CeGdNiCu (Amm2) by r²SCAN -> volume 21.5 Å³/atom
Ra2SnO4 (I4/mmm) by HSE06 -> volume 17.3 Å³/atom
SrAl2ThO6 (R32) by r²SCAN -> volume 10.7 Å³/atom
Tl3InS4 (P-3m1) by r²SCAN+rVV10 -> volume 24.2 Å³/atom
HgB2O3F2 (C2) by r²SCAN+rVV10 -> volume 9.4 Å³/atom
CrB-type NdPt by PBE -> volume 24.5 Å³/atom; vs observed: volume 23.51 Å³/atom (diffraction)
CaCrRhO4 (Imma) by r²SCAN+U -> volume 12.0 Å³/atom
Fe11O16 (Pm) by r²SCAN+U -> volume 11.1 Å³/atom
Li2CdCl4 (P21/m) by r²SCAN+rVV10 -> volume 22.0 Å³/atom
L21 ScPt2In by r²SCAN -> volume 17.5 Å³/atom
thallium bromide (R-3) by r²SCAN+rVV10 -> volume 34.9 Å³/atom; vs observed: TlBr (Pm-3m): volume 31.52 Å³/atom (diffraction)
Rb3MgH5 (I4/mcm) by r²SCAN -> volume 21.2 Å³/atom; vs observed: Rb3MgH5 (P4/ncc): volume 22.23 Å³/atom (diffraction)